DFT results

compound, space group, theory, atomic volume [A^3/atom], lab value
YWN3, C2/m, r2SCAN meta-GGA, 14.4, -
Pd5Ge2, C2/c, r2SCAN meta-GGA, 15.4, -
FeON, I4/mmm, r2SCAN meta-GGA, 10.6, -
Ga3MnSc3, C2/m, r2SCAN meta-GGA, 19.1, -
Mn3GaN, Pm-3m, r2SCAN meta-GGA, 12.7, volume = 11.85 Å³/atom (diffraction)
Cs2BaSe2O6, R-3m, r2SCAN meta-GGA, 21.8, -
Ag2Rb3O4, Cmcm, r2SCAN meta-GGA, 20.6, -
LaKCs2Br6, P2_1/c, r2SCAN+rVV10, 40.8, -
MoNbTi2, F-43m, r2SCAN meta-GGA, 16.9, -
Ag2TmDySe4, Cmm2, r2SCAN meta-GGA, 24.1, -
Ac2LaK3Te6, C2/m, r2SCAN+rVV10, 40.0, -
orthorhombic BaBr2, Pnma, r2SCAN+rVV10, 33.6, volume = 33.90 Å³/atom (diffraction)